r²SCAN+SOC predicts that PtSn$_{4}$(001) in Ccce, orthorhombic (6.4-Å-thick slab) has an electron work function of 4.36 eV. Experimentally, PtSn4 (orthorhombic PtSn4, Ccce) has a work function of 4.7 eV (film, (010) face, photoemission secondary electron cut-off). PBE+D3(BJ) predicts that an isolated sheet of monoclinic GaTe in C2/m, monoclinic (number of layers: 3) has a theoretical E$_{g}$^dir of 1.118 eV. Experimentally, GaTe (C2/m) has a band gap of 1.67 eV (nanostructure, 4 layers, room-temperature photoluminescence peak). HSE06@PBE predicts that SnF$_{2}$(111) in Fm-3m, cubic (13.4-Å-thick slab) has an E$_{vac}$ − E$_{CBM}$ of 1.73 eV. MACE-MPA-0+D3(BJ) (machine-learned potential) predicts that neutral V$_\text{O}$ (next to 1 Hf and 1 Zr) in ordered Hf$_{0.25}$Zr$_{0.75}$O$_{2}$ in P-42m, tetragonal (24-atom cell, μ$_{i}$ = μ$_{i}$(pure element)) has an E$_{f}$ of 6.04 eV.